orthorhombic Ca6GeO2Si (Imm2) by SCAN (remark: doubtful: the gap is so narrow that the bands may be inverted) -> harmonic mean of the directional hole effective masses 0.086 m₀
chalcopyrite CuGaSe2, at 0.5 GPa by PBEsol (remark: without LO-TO splitting) -> maximum zone-center phonon frequency (no LO-TO splitting) 246 cm⁻¹; vs measured: CuGaSe2 (I-42d) at ambient pressure: highest zone-centre phonon = 257 cm⁻¹ (polarised infrared reflectivity)